Compound, Space group, System, measured, Functional, Cell volume per atom [Å³ per atom]
Zn3SSeTe, Cm, -, -, PET-OMat-S (machine-learned potential), 24.2
HfN, P63/mmc, -, HfN (Fm-3m): volume = 11.53 Å³/atom (diffraction), MACE-MPA-0 (machine-learned potential), 11.7
AlInGa2Sb4, P3m1, 2 + 2 superlattice, -, GGA-PBE, 31.7
Cd3HgSeSTe2, P3m1, 2 + 2 superlattice, -, GGA-PBEsol, 30.4
LaKSb, Imm2, -, -, GGA-PBEsol, 34.8
CdMgZn2Se2S2, P3m1, 2 + 2 superlattice, -, PET-OMat-S+D3(BJ) (machine-learned potential), 23.2
FeCo2BSn, P4/mmm, -, -, GGA-PBE, 11.7
ordered Hf0.5Ti0.5GeSi, F222, "(1,1) superlattice", -, GGA-PBE, 16.2
ordered Mg0.5Zn0.5Sn0.5Si0.5O3, R3, "(2,2) superlattice", -, GGA-PBEsol, 9.9
WNbSe2S2, P3m1, "(2,2) superlattice", -, GFN1-xTB (tight binding), 17.6
VNbTa2C4, P-6m2, "(2,2) superlattice", -, SevenNet-l3i5 (machine-learned potential), 11.2
CuBa2O2Te, P4/mmm, -, -, MACE-MPA-0 (machine-learned potential), 22.3
ordered ZrTaSi1.5Ge0.5, Pm, -, -, PET-MAD-S 1.6 (machine-learned potential), 17.3
AuAgCo2Fe4, Pmmm, "(2,2) superlattice", -, PET-OMat-S (machine-learned potential), 13.3
Hf3CN, R-3, -, -, LDA, 13.7
ordered Sn0.25Si0.75, P3m1, -, -, LDA, 22.6
NiRuSi4, P4/nmm, 2 + 2 superlattice, -, GGA-PBEsol, 13.9
rutile SnO2, P4_2/mnm, -, volume = 11.97 Å³/atom (diffraction), LDA, 11.7
Hg2PbZnS2Te2, P3m1, "(3,3) superlattice", -, GGA-PBE, 31.7
Cd2BiCl, P-6m2, -, -, PET-MAD-S 1.6 (machine-learned potential), 32.2
Ta2Zr2C2PN, P4/mmm, "(1,1) superlattice", -, MACE-MPA-0 (machine-learned potential), 12.8
TaZrN2, C2/m, -, -, AM05, 11.1
W2Se3Te, P3m1, -, -, PET-OMat-S+D3(BJ) (machine-learned potential), 21.0
ordered Zr0.5Ti0.5SiN2O, P1, "(1,1) superlattice", -, r²SCAN, 14.4
ordered PbCdSeTe0.5S0.5, Pc, "(2,2) superlattice", -, r²SCAN, 27.3
wurtzite GaAs, P63mc, -, GaAs (F-43m): volume = 22.59 Å³/atom (diffraction), GGA-PBEsol, 23.0
ordered W0.5Mo0.5Se2, P-6m2, -, -, GFN1-xTB (tight binding), 19.4
CoRhCrMn, P4/mmm, "(2,2) superlattice", -, PET-OMat-S (machine-learned potential), 12.9
ordered Hf0.5Ti0.5O2, Pmma, "(2,2) superlattice", -, SevenNet-l3i5 (machine-learned potential), 12.9
PbHg2GeO6, R-3, "(1,1) superlattice", -, revPBE, 13.2
ordered Hf0.5Ti0.5, P-6m2, "(1,1) superlattice", -, SCAN, 19.5
YLaO3, P3m1, "(1,1) superlattice", -, PET-OMat-S+D3(BJ) (machine-learned potential), 14.9